Computed values

1. tetragonal Cu2BeGeSe4 (space group I-4), temperature: 300: Boltzmann equation in r2SCAN average lattice thermal conductivity at room temperature from the Boltzmann transport equation with r2SCAN 7.65 W/(m K), lattice thermal conductivity along the least conductive direction at room temperature (BTE, r2SCAN) 7.62 W/(m K), ratio of largest to smallest principal lattice thermal conductivity at room temperature from the phonon Boltzmann equation at the r²SCAN level 1.01, r2SCAN BTE mode-averaged phonon linewidth normalized by frequency at room temperature 1.60 %, fractional contribution of intermode tunnelling to κph at room temperature from the phonon Boltzmann equation in r2SCAN 1.40 %
2. chalcopyrite CuGaTe2, temperature: 300: Boltzmann equation in r2SCAN+rVV10 average lattice thermal conductivity at room temperature from the Boltzmann transport equation with r2SCAN 13.20 W/(m K), lattice thermal conductivity along the least conductive direction at room temperature (BTE, r2SCAN) 13.16 W/(m K), ratio of largest to smallest principal lattice thermal conductivity at room temperature from the phonon Boltzmann equation at the r²SCAN level 1.00, r2SCAN BTE mode-averaged phonon linewidth normalized by frequency at room temperature 1.00 %, fractional contribution of intermode tunnelling to κph at room temperature from the phonon Boltzmann equation in r2SCAN 1.19 %; vs experiment: thermal conductivity = 6.7 W/(m K) (300 K, less the electrons' part, lattice part)
3. Mg2HgTe3 (space group Imm2), temperature: 300: Boltzmann equation in r2SCAN+rVV10 average lattice thermal conductivity at room temperature from the Boltzmann transport equation with r2SCAN 1.66 W/(m K), lattice thermal conductivity along the least conductive direction at room temperature (BTE, r2SCAN) 1.38 W/(m K), ratio of largest to smallest principal lattice thermal conductivity at room temperature from the phonon Boltzmann equation at the r²SCAN level 1.52, r2SCAN BTE mode-averaged phonon linewidth normalized by frequency at room temperature 3.05 %, fractional contribution of intermode tunnelling to κph at room temperature from the phonon Boltzmann equation in r2SCAN 4.28 %
4. orthorhombic barium magnesium telluride BaMgTe2 (space group Pnma), temperature: 300: Boltzmann equation in r2SCAN+rVV10 average lattice thermal conductivity at room temperature from the Boltzmann transport equation with r2SCAN 1.41 W/(m K), smallest principal value of the lattice thermal conductivity tensor at room temperature from r²SCAN with van der Waals interactions 1.12 W/(m K), κ_lat anisotropy (most conductive over least conductive direction) at room temperature in r2SCAN with a dispersion correction 1.69, average frequency-normalised phonon broadening at room temperature from r2SCAN including dispersion interactions 1.9 %, fractional contribution of intermode tunnelling to κph at room temperature from the phonon Boltzmann equation in r2SCAN 8.00 %
5. stannite Cu2ZnSiTe4, temperature: 300: Boltzmann equation in r2SCAN average lattice thermal conductivity at room temperature from the Boltzmann transport equation with r2SCAN 8.61 W/(m K), r2SCAN phonon thermal conductivity κph in the direction of poorest heat conduction at room temperature 7.30 W/(m K), ratio of largest to smallest principal lattice thermal conductivity at room temperature from the phonon Boltzmann equation at the r²SCAN level 1.26, r2SCAN BTE mode-averaged phonon linewidth normalized by frequency at room temperature 1.03 %, fractional contribution of intermode tunnelling to κph at room temperature from the phonon Boltzmann equation in r2SCAN 1.36 %
6. monoclinic Mg2Sn2As3P (space group C2), temperature: 300: Boltzmann equation in r2SCAN average lattice thermal conductivity at room temperature from the Boltzmann transport equation with r2SCAN 12.76 W/(m K), lattice thermal conductivity along the least conductive direction at room temperature (BTE, r2SCAN) 11.81 W/(m K), ratio of largest to smallest principal lattice thermal conductivity at room temperature from the phonon Boltzmann equation at the r²SCAN level 1.19, r2SCAN BTE mode-averaged phonon linewidth normalized by frequency at room temperature 0.84 %, fractional contribution of intermode tunnelling to κph at room temperature from the phonon Boltzmann equation in r2SCAN 0.50 %
7. monoclinic Cu2CdSiSeS3 (space group Cm), temperature: 300: Boltzmann equation in r2SCAN average lattice thermal conductivity at room temperature from the Boltzmann transport equation with r2SCAN 3.91 W/(m K), lattice thermal conductivity along the least conductive direction at room temperature (BTE, r2SCAN) 2.95 W/(m K), ratio of largest to smallest principal lattice thermal conductivity at room temperature from the phonon Boltzmann equation at the r²SCAN level 1.52, mean fractional phonon linewidth ⟨Γ/ω⟩ at room temperature from r²SCAN 3.2 %
8. monoclinic indium gallium oxide In2Ga4O9 (space group C2/m), temperature: 300: Boltzmann equation in r2SCAN average lattice thermal conductivity at room temperature from the Boltzmann transport equation with r2SCAN 11.74 W/(m K), r2SCAN phonon thermal conductivity κph in the direction of poorest heat conduction at room temperature 9.10 W/(m K), ratio of largest to smallest principal lattice thermal conductivity at room temperature from the phonon Boltzmann equation at the r²SCAN level 1.65, r2SCAN BTE mode-averaged phonon linewidth normalized by frequency at room temperature 1.28 %, fractional contribution of intermode tunnelling to κph at room temperature from the phonon Boltzmann equation in r2SCAN 4.41 %
9. Mg4ZnSe5 (space group P21), temperature: 300: Boltzmann equation in r2SCAN+rVV10 average lattice thermal conductivity at room temperature from the Boltzmann transport equation with r2SCAN 11.51 W/(m K), lattice thermal conductivity along the least conductive direction at room temperature (BTE, r2SCAN) 10.83 W/(m K), ratio of largest to smallest principal lattice thermal conductivity at room temperature from the phonon Boltzmann equation at the r²SCAN level 1.14, r2SCAN BTE mode-averaged phonon linewidth normalized by frequency at room temperature 0.83 %, fractional contribution of intermode tunnelling to κph at room temperature from the phonon Boltzmann equation in r2SCAN 1.71 %
10. triclinic manganese iron sulfide Mn3FeS6 (space group P1), temperature: 300: Boltzmann equation in r2SCAN (remark: without scattering by spins) average lattice thermal conductivity at room temperature from the Boltzmann transport equation with r2SCAN 1.97 W/(m K), lattice thermal conductivity along the least conductive direction at room temperature (BTE, r2SCAN) 1.59 W/(m K), ratio of largest to smallest principal lattice thermal conductivity at room temperature from the phonon Boltzmann equation at the r²SCAN level 1.47
11. MgSnO3 (space group R3c), temperature: 300, grain: 20: Boltzmann equation in r2SCAN average lattice thermal conductivity at room temperature from the Boltzmann transport equation with r2SCAN 17.89 W/(m K), lattice thermal conductivity along the least conductive direction at room temperature (BTE, r2SCAN) 16.57 W/(m K), ratio of largest to smallest principal lattice thermal conductivity at room temperature from the phonon Boltzmann equation at the r²SCAN level 1.24, r2SCAN BTE mode-averaged phonon linewidth normalized by frequency at room temperature 1.02 %, fractional contribution of intermode tunnelling to κph at room temperature from the phonon Boltzmann equation in r2SCAN 1.47 %, isotropically averaged lattice contribution to the thermal conductivity for a crystallite size of 20 nm at room temperature (DFT, r2SCAN) 4.74 W/(m K); vs experiment: MgSnO3 (phase not stated): thermal conductivity = 0.0761 W/(cm K), or 7.61 W/(m K) (317.3 K, bulk density 5.18 g/cm3, water absorption 0.26%)
12. tetragonal silver zinc indium selenide AgZn2InSe4 (space group I-42m), temperature: 300: Boltzmann equation in r2SCAN average lattice thermal conductivity at room temperature from the Boltzmann transport equation with r2SCAN 2.58 W/(m K), lattice thermal conductivity along the least conductive direction at room temperature (BTE, r2SCAN) 2.36 W/(m K), ratio of largest to smallest principal lattice thermal conductivity at room temperature from the phonon Boltzmann equation at the r²SCAN level 1.14, r2SCAN BTE mode-averaged phonon linewidth normalized by frequency at room temperature 2.59 %, fractional contribution of intermode tunnelling to κph at room temperature from the phonon Boltzmann equation in r2SCAN 4.50 %
13. BaZr4(AsO4)6 (space group R-3), temperature: 300: Boltzmann equation in r2SCAN average lattice thermal conductivity at room temperature from the Boltzmann transport equation with r2SCAN 0.91 W/(m K), lattice thermal conductivity along the least conductive direction at room temperature (BTE, r2SCAN) 0.86 W/(m K), ratio of largest to smallest principal lattice thermal conductivity at room temperature from the phonon Boltzmann equation at the r²SCAN level 1.15, mean fractional phonon linewidth ⟨Γ/ω⟩ at room temperature from r²SCAN 6.4 %, fractional contribution of intermode tunnelling to κph at room temperature from the phonon Boltzmann equation in r2SCAN 63.12 %
14. Sc2SeS2 (space group Fddd), temperature: 300: Boltzmann equation in r2SCAN average lattice thermal conductivity at room temperature from the Boltzmann transport equation with r2SCAN 5.06 W/(m K), lattice thermal conductivity along the least conductive direction at room temperature (BTE, r2SCAN) 4.74 W/(m K), ratio of largest to smallest principal lattice thermal conductivity at room temperature from the phonon Boltzmann equation at the r²SCAN level 1.13, mean fractional phonon linewidth ⟨Γ/ω⟩ at room temperature from r²SCAN 1.2 %, off-diagonal share of κ_lat at room temperature with the r2SCAN meta-GGA 6.42 %
15. AgCu2SbS4 (space group I-4), temperature: 300: Boltzmann equation in r2SCAN+rVV10 (remark: without scattering by electrons) average lattice thermal conductivity at room temperature from the Boltzmann transport equation with r2SCAN 1.68 W/(m K), smallest principal value of the lattice thermal conductivity tensor at room temperature from r²SCAN with van der Waals interactions 1.59 W/(m K), κ_lat anisotropy (most conductive over least conductive direction) at room temperature in r2SCAN with a dispersion correction 1.08
16. Ag2CdSiS4 (space group I-4), temperature: 300: Boltzmann equation in r2SCAN average lattice thermal conductivity at room temperature from the Boltzmann transport equation with r2SCAN 0.51 W/(m K), lattice thermal conductivity along the least conductive direction at room temperature (BTE, r2SCAN) 0.43 W/(m K), ratio of largest to smallest principal lattice thermal conductivity at room temperature from the phonon Boltzmann equation at the r²SCAN level 1.26, mean fractional phonon linewidth ⟨Γ/ω⟩ at room temperature from r²SCAN 5.9 %, off-diagonal share of κ_lat at room temperature with the r2SCAN meta-GGA 27.64 %